Calculated properties

Crystal & Space group & System & observed & Method & Remark & Result \\
\hline
GaN: GaN with 2 C and 1 Si added, and 1 Ga and 1 N removed, in charge state +2, structure 1de842 & - & - & - & our DFT code (PBEsol) & - & energy change from the start -0.55 eV \\
LiYS2 & R-3m & (0001) surface & - & r²SCAN & - & ionisation energy 4.99 eV \\
Au1 Si3 Th2 & Imm2 & - & - & r2SCAN+rVV10 & - & density 9.74 g/cm^3; cohesive energy E_c 6.00 eV/atom; electronic density of states at the Fermi level N(E_F) 0.32 per eV per atom \\
Ga1 Ir1 Mg1 & Pnma & - & - & GGA-PBEsol & - & density 9.74 g/cm^3; electronic density of states at the Fermi level N(E_F) 0.39 per eV per atom \\
Ga4 Lu1 Ni1 & Cmcm & - & - & r²SCAN & - & volume per atom 16.3 Å^3/atom \\
t-BaSnF4 & - & - & - & r2SCAN+rVV10 & - & net magnetic moment μ 0.00 μB per atom \\
4H-SiC sample with 10^19.95 aluminum impurity atoms per cubic centimeter, grown at an anion share of 1 and a temperature of 2200 °C & - & - & - & VASP (PBEsol with hybrid band edges) & in holes, at the solubility limit & log₁₀(doping limit/cm⁻³) 18.02 \\
isolated Sb atom in bulk Cu subjected to +0.2 GPa at 380 °C & - & - & - & our DFT code (LDA) & positive pressure is hydrostatic tension & E_b(solute–vacancy) 0.595 eV; jump attempt frequency 3.57 THz; activation energy of diffusion of the solute 1.65 eV; common logarithm of the diffusion constant of the solute in cm²/sec -14.78 \\
Ge2 Ir2 La1 & P4/nmm & - & - & r²SCAN & - & volume per atom 18.7 Å^3/atom \\
Ce4 Li2 N4 S3 & I4/mmm & - & - & r2SCAN+rVV10 & - & net magnetic moment μ 0.00 μB per atom \\
tungstenite (WS2) & P63/mmc & - & smallest direct gap = 1.97 eV (roughly, as the A exciton's energy, at an unstated temperature, by spectroscopic ellipsometry, on exfoliated multilayer flakes) & HSE & - & calculated direct band gap 2.24 eV \\
crystal of GaAs with magnesium doping of 10^16.85 per cm³, thermally annealed at 550 °C following 580 °C growth at anion share 0.5 under hydrogen at 10^−1 bar & - & - & - & VASP (PBEsol with hybrid band edges) & - & log10 of the hole concentration in cm⁻³ 16.84; acceptor ionization energy 0.0203 eV; supersaturation in energy terms -0.323 eV \\
In1 Mo3 Se3 & P63/m & - & - & r2SCAN+rVV10 & - & volume per atom 21.9 Å^3/atom \\
cubic perovskite CsCaF3 & Pm-3m & - & - & r2SCAN+rVV10 & - & enthalpy of formation -3.79 eV/atom \\
Al1 O12 Rh2 V3 & C2/m & - & - & r²SCAN & - & calculated bandgap 1.44 eV \\
Ru1 Sn1 Th1 & Pnma & - & - & r²SCAN & - & volume per atom 22.8 Å^3/atom \\
gold deposited at 100 monolayers per second on the (100) surface of palladium held at 470 K and −2% strain & - & - & - & GGA-PBE & - & energy barrier for descending a step 0.483 eV \\
inverse spinel Mg2SnO4 & Imma & - & Mg2SnO4 (Fd-3m): density = 4.74 g/cm³ & r²SCAN & - & density 4.76 g/cm^3; ΔE vs. competing phases 10 meV per atom; cohesive energy E_c 5.08 eV/atom \\
TlCdAsS3 & C2/m & (001) surface & - & HSE06, with the vacuum from r2SCAN+rVV10 & - & ionization energy I from DFT-HSE06 4.68 eV; electron affinity χ of the lowest-energy surface calculated with HSE06 2.64 eV \\
cubic Rb2TeBr6 & - & - & - & r2SCAN+rVV10 & - & enthalpy of formation -1.19 eV/atom \\
Ca2 I2 Te1 & R-3m & (0001) surface plane & - & r2SCAN+rVV10 & - & surface energy 0.09 J m-2 \\
K2 Li6 Pd1 & R-3m & - & - & r²SCAN & - & volume per atom 29.5 Å^3/atom \\
Sr-doped Ga19In17N36 layer with a thickness of 10 nm & - & - & - & VASP (HSE06 on PBE+U geometries) & - & defect energy level relative to the valence band maximum 0.7932 eV; electron capture barrier height 0.0872 eV; log10 of the SRH recombination lifetime -8.99 s; internal quantum efficiency (IQE) at a current density of 1000 A/cm² 5.03 % \\
Se3 Ti1 & P21/m & - & - & vdW-DF-cx & - & enthalpy of formation -0.87 eV/atom \\
TlZnBr3 & P212121 & - & - & r2SCAN+rVV10 & - & density 5.39 g/cm^3; ΔE vs. competing phases 11 meV per atom; cohesive energy E_c 2.69 eV/atom \\
Ca1 N2 Si1 & P212121 & - & - & r²SCAN & - & enthalpy of formation -1.43 eV/atom \\
Ac1 Be1 Ge1 & P-6m2 & - & - & r²SCAN & - & maximum on-site magnetic moment 0.19 μB; saturation magnetisation μ_0M_s 0.13 T; magnitude of the spin polarization at the Fermi level 31 %; lowest energy among non-FM spin configurations, referenced to FM 74 meV per magnetic atom \\
Ba1 H1 Sn2 & P3m1 & - & - & r2SCAN+rVV10 & - & enthalpy of formation -0.44 eV/atom \\
O2 Se1 Y2 & P-3m1 & - & - & r²SCAN & - & density 5.54 g/cm^3; ΔE vs. competing phases -86 meV per atom; cohesive energy E_c 6.70 eV/atom \\
Ge1 I2 & R-3m & - & - & rev-vdW-DF2 & - & density 5.05 g/cm^3; ΔE vs. competing phases -135 meV per atom \\
Co1 Ni1 Y1 & Imma & (1 0 1) surface plane & - & learned potential, on a structure that it relaxed and DFT didn't & - & MLIP adsorption energy of N (MLIP-relaxed structure, no DFT relaxation) -1.59 eV \\
GaSb: GaSb with 2 Si added, and 1 Ga and 2 Sb removed, in charge state −2, structure c35194 & - & - & - & our DFT code (PBEsol) & - & energy change from the start -0.30 eV \\